Computed values

We ran HSE06 on FeNi5 (P-62m, #189) and found that its ΔE_f is -0.11 eV atom⁻¹. We ran r²SCAN on RbGaGe (P63/mmc, #194) and found that its ΔE_f is -0.26 eV atom⁻¹. We ran LMBJ on 2H-MoTe2 (+3.6% shear strain between [11-20] and [0001]) and found that its calculated smallest valence-to-conduction band gap at the same k-point is 1.016 eV. As measured, unstrained MoTe2 (P63/mmc) has a smallest direct gap of 1.06 eV (spectroscopic ellipsometry). When ordered WS1.5Te0.5 (Imm2, #44) is calculated with rVV10, the average volume per atom is 20.8 A^3/atom. When CoPdAg2In (P3m1, #156) (+2.4% biaxial strain in the (0001) plane) is calculated with LDA (VWN), the magnetic moment per atom is 0.37 Bohr magnetons per atom. We ran r2SCAN+SOC on V6CN5 (P-3m1) and found that its average volume per atom is 8.7 A^3/atom. We ran r²SCAN on Sc2Zn (I4/mmm) and found that its product of resistivity and electron mean free path in the ab plane is 20.43 10⁻¹⁶ Ω m² and its ρ_0λ along c is 13.51 10⁻¹⁶ Ω m². We ran optB88-vdW on NiAu2Zn3 (P4/mmm, #123) and found that its ΔE_f is -0.20 eV atom⁻¹. When Cd6S3SeTe2 (P3m1, #156) is calculated with Stillinger-Weber (force field), the modulus of rigidity (Hill average) is 28.44 GPa, the aggregate Young's modulus Y (VRH) is 72.00 GPa, the elastic tensor component C11 is 87.59 GPa, the elastic tensor component C12 is 32.22 GPa, the elastic tensor component C13 is 30.65 GPa and the elastic tensor component C33 is 99.89 GPa. We ran PET-OMat-S (machine-learned potential) on ferroelectric LiNbO3 (+2.4% uniaxial strain along [0001]) and found that its average volume per atom is 11.2 A^3/atom. When unstrained LiNbO3 (R3c) is measured, the volume is 10.61 Å³/atom (293 K, diffraction). We ran r²SCAN on Sc2AgP2O (C2/m) (on the lattice of La2AgP2O) and found that its calculated smallest valence-to-conduction band gap at the same k-point is 0.688 eV. When Ga2TaBiO8 (Cmmm, #65) is calculated with r²SCAN (remark: without LO-TO splitting), the top zone-centre optical mode is 819 cm-1. When double perovskite Sr2AlTaO6 (+1% biaxial strain in the (110) plane) is calculated with PBEsol, the E(ε) − E(0) is 2.707 meV per atom and the average in-plane stress (tensile positive) is 3.636 GPa. When RbScCdBr6 (P312, #149) is calculated with MACE-MPA-0 (machine-learned potential), the bulk modulus K is 10 GPa. When Cs2Sb2STe2Se (P1) is calculated with PET-MAD-S 1.6 (machine-learned potential), the ΔE_f is -0.74 eV atom⁻¹. We ran LAK on MgLu2N (P63/mmc, #194) and found that its density of states within about 0.2 eV of the Fermi energy is 0.838 states/eV per atom.